DFT results

Within r2SCAN, ordered Mg0.25Zn0.75O (space group No. 160) is found to have a V/N of 11.8 Å³ per atom.

Within r2SCAN, Ti4Rh7Si6 (space group No. 229) is found to have a V/N of 14.1 Å³ per atom.

Within r2SCAN, VO2(M1) (space group P21/c) (no spin) is found to have a V/N of 9.7 Å³ per atom. Measurements on VO2 (P21/c) find a volume of 9.79 Å³/atom (diffraction).

Within HSE06, ordered CuGaTe1.5Se0.5 (space group No. 5) is found to have a V/N of 26.2 Å³ per atom.

sphalerite (zinc sulfide) was studied in HSEsol, where its V/N equals 19.3 Å³ per atom. In the lab, ZnS (F-43m) shows a volume of 19.09 Å³/atom (diffraction).

Within r2SCAN+rVV10, chalcopyrite LiGaTe2 (space group I-42d) is found to have a V/N of 29.5 Å³ per atom.

RePt2 (space group No. 71) was studied in r2SCAN, where its V/N equals 14.8 Å³ per atom.

NiV3O8 (space group No. 1) was studied in r2SCAN+U, where its V/N equals 11.4 Å³ per atom.

chalcopyrite magnesium germanium phosphide was studied in HSEsol, where its V/N equals 21.6 Å³ per atom.

Hf2AlC MAX phase was studied in LDA, where its V/N equals 15.9 Å³ per atom.

Within r2SCAN+U, Cs2CoSiO4 (space group No. 36) is found to have a V/N of 18.6 Å³ per atom. Experimentally, Cs2CoSiO4 (Cmc21) has a volume of 18.46 Å³/atom (diffraction).

GdTaB4 (space group No. 55) was studied in r2SCAN, where its V/N equals 11.1 Å³ per atom.